* rhombohedral VCo2Ni (R-3m, No. 166): r2SCAN (remark: doubtful) ΔH_f -0.1 eV atom⁻¹
* orthorhombic SnSiGe2 (Imm2, No. 44): r2SCAN ΔH_f 0.1 eV atom⁻¹
* YTaO4 (C2/m): MACE-MPA-0 (machine-learned potential) ΔH_f -3.4 eV atom⁻¹ [experimental value: YTaO4 (M' monoclinic, P2/c): formation enthalpy = -2067 kJ/mol (powder, 298 K, oxide melt solution calorimetry with literature oxide enthalpies)]
* ZnHfO3 (R3c): PBE ΔH_f -2.6 eV atom⁻¹
* hexagonal BiTeCl (P63mc, No. 186): LDA (remark: doubtful: it includes the strain energy of another functional's geometry) ΔH_f -0.6 eV atom⁻¹ [experimental value: formation enthalpy = -165 kJ/mol (give or take 0.023, at 298 K, from vapour pressures)]
* trigonal Cu2Al3 (P-3m1, No. 164): MACE-MPA-0 (machine-learned potential) ΔH_f -0.2 eV atom⁻¹
* rhombohedral ZrSiC2 (R3m, No. 160): PBE (remark: doubtful: it includes the strain energy of another functional's geometry) ΔH_f 0.0 eV atom⁻¹
* trigonal CaZn2Sb2 (P-3m1, No. 164): PBE (remark: doubtful: it includes the strain energy of another functional's geometry) ΔH_f -0.4 eV atom⁻¹
* tetragonal Y2BiO2 (I4/mmm, No. 139): SevenNet-0 (machine-learned potential) ΔH_f -2.7 eV atom⁻¹
* Cu2TeSe (P3m1): PBE+D3(BJ) ΔH_f 0.0 eV atom⁻¹
* monoclinic In2Si2O7 (C2/m, No. 12): PBE ΔH_f -2.2 eV atom⁻¹
* hexagonal SbTaS2Se2 (P-6m2, No. 187): r2SCAN (remark: doubtful: it includes the strain energy of another functional's geometry) ΔH_f -0.4 eV atom⁻¹
* rhombohedral Hf2CoCuGe2 (R3m, No. 160): PBEsol ΔH_f -0.6 eV atom⁻¹
* orthorhombic HfPtGe2 (Pmn21, No. 31): r2SCAN+rVV10+SOC (remark: doubtful: it includes the strain energy of another functional's geometry) ΔH_f -0.5 eV atom⁻¹
* trigonal Sn2Si3Ge5 (P3m1, No. 156): SevenNet-0 (machine-learned potential) ΔH_f 0.0 eV atom⁻¹
* monoclinic Ge2BiSbTe5 (Cm, No. 8): PBE ΔH_f -0.1 eV atom⁻¹
* β-InSe (P63/mmc): r2SCAN+D3(BJ)-ATM+SOC ΔH_f -0.7 eV atom⁻¹ [experimental value: InSe (phase not stated): formation enthalpy = -118 kJ/mol (298.15 K)]
* monoclinic CoCu (C2/m, No. 12): AM05 (remark: doubtful: it includes the strain energy of another functional's geometry) ΔH_f 0.1 eV atom⁻¹
* trigonal Al8Te2Se3S3 (P3m1, No. 156): PBE+D3(BJ)+SOC ΔH_f -0.6 eV atom⁻¹
* orthorhombic SnGeS2 (Pmc21, No. 26), 2D sheet, 1-layer: LDA ΔH_f -0.4 eV atom⁻¹
* GeSb2S2Te2 (R3m): rev-vdW-DF2 ΔH_f -0.2 eV atom⁻¹
* monoclinic GaAlAs2 (Cm, No. 8): PET-MAD-S 1.6+D3(BJ) (machine-learned potential) ΔH_f -0.5 eV atom⁻¹
* orthorhombic FeMoAs2 (Pmn21, No. 31): PBE ΔH_f -0.2 eV atom⁻¹
* orthorhombic Hf2ZrTiN4Br4 (Fmm2, No. 42): rev-vdW-DF2 (remark: doubtful: it includes the strain energy of another functional's geometry) ΔH_f -1.9 eV atom⁻¹